Simulation summary

| Compound | Symmetry | System | Functional | Remark | Result | observed |
|---|---|---|---|---|---|---|
| beta-CuCNS | R3m, No. 160 | -0.8% uniaxial deformation along [112̄0] | HSE06 hybrid DFT | - | lattice constant a 3.894 Å; lattice constant c 16.43 Å; density 2.825 g/cm³; mean distance to the nearest neighbour 1.476 Å; shortest distance from S to its first shell of neighbours 1.656 Å; longest distance from S to its first shell of neighbours 1.656 Å | unstrained CuCNS (β, 3R, R3m): a = 3.856, c = 16.453 Å (single crystal, X-ray diffraction); unstrained CuCNS (phase not stated): density 2843 kg/m³ (298 K) |
| In2SbAs | P-4m2 | +0.5% uniaxial strain along [110] | revTPSS | - | computed band gap 0.0 eV | InAs0.50Sb0.50 (alloy, zinc blende, F-43m): band gap 0.11 eV (film, 5 K, magneto-infrared transmission) |
| orthorhombic Zr₂MgN | Cmcm, No. 63 | - | HSE06 hybrid DFT | - | volume 17 Å³/atom | - |
| tetragonal WNi₅Al₄ | P4/mmm, No. 123 | +3% isotropic strain within the (001) plane | r2SCAN meta-GGA | - | density of states within about 0.2 eV of the Fermi level 0.607 states/eV per atom; mean in-plane stress, positive in tension 5.292 GPa | - |
| tetragonal Cu₂SrGeS₄ | I4̄2m, No. 121 | - | HSE06 hybrid DFT | - | formation energy -0.9 eV/atom | - |
| trirutile-type MgBi₂O₆ | - | -1% isotropic strain within the (001) plane | HSE06 hybrid DFT | - | onset of strong absorption (10 per μm) 3.088 eV; reflectance at 589 nm 16.97 %; refractive index at 589 nm 2.387; extinction coefficient at 589 nm 0.166; refractive index at 193 nm 1.894; extinction coefficient at 193 nm 0.670 | - |
| tetragonal MgHg₂Be₂S₅ | I4̄m2, No. 119 | - | DFT (PBEsol) | - | mean electron effective mass 0.17 m_e | - |
| cubic PuCo₂ | Fd3̄m, No. 227 | - | DFT (PBEsol) | doubtful | density of states within about 0.2 eV of the Fermi level 2.341 states/eV per atom; spin polarisation near the Fermi level 71.80 %; largest spin moment on one atom 4.776 μB | - |
| Fe6GaGe | P4/mmm | - | DFT (PBEsol) | - | density of states within about 0.2 eV of the Fermi level 0.519 states/eV per atom; spin polarisation near the Fermi level -61.09 %; largest spin moment on one atom 2.291 μB | - |
| rhombohedral AgF₂H | R3̄m, No. 166 | +1% isotropic strain within the (0001) plane | DFT (PBEsol) | - | static dielectric constant 7 | - |
| tetragonal Hf₄CrC₂N₃ | I4mm, No. 107 | - | MACE-MPA-0 (machine-learned potential) | not the ground state | lowest optical phonon at the zone centre (negative if imaginary) -63.67 cm⁻¹ | - |
| monoclinic Na₂LaYSe₄ | P2/m, No. 10 | - | DFT (PBEsol) | - | density 4.648 g/cm³; mean distance to the nearest neighbour 2.919 Å; lattice constant a 7.285 Å; lattice constant b 4.207 Å; lattice constant c 7.290 Å; β of the conventional cell 109.5 ° | - |